{"formula": "Al2MoTi3N2", "sg": "P3m1", "xc": "MACE-MPA-0 (machine-learned potential)", "mean atomic volume [Å3/atom]": 13}
{"formula": "hexagonal ReB2", "xc": "PET-OMat-S (machine-learned potential)", "mean atomic volume [Å3/atom]": 9, "expt.": "volume = 9.08 Å³/atom (diffraction)"}
{"formula": "La2AsP", "sg": "P4/mmm", "xc": "DFT (PBEsol)", "mean atomic volume [Å3/atom]": 28}
{"formula": "Zn2C", "sg": "Fm-3m", "xc": "PET-MAD-S 1.6 (machine-learned potential)", "mean atomic volume [Å3/atom]": 11}
{"formula": "B2AlAs3", "sg": "I-4m2", "xc": "DFT-LDA", "mean atomic volume [Å3/atom]": 16}
{"formula": "KO3Br", "sg": "R3m", "xc": "SevenNet-0 (machine-learned potential)", "mean atomic volume [Å3/atom]": 19, "expt.": "volume = 16.95 Å³/atom (diffraction)"}
{"formula": "rock-salt SnSb", "sg": "Fm-3m", "xc": "DFT (PBEsol)", "mean atomic volume [Å3/atom]": 28, "expt.": "volume = 28.79 Å³/atom (diffraction)"}
{"formula": "NbP", "sg": "I4_1md", "case": "at 12 GPa", "xc": "r2SCAN meta-GGA", "mean atomic volume [Å3/atom]": 15}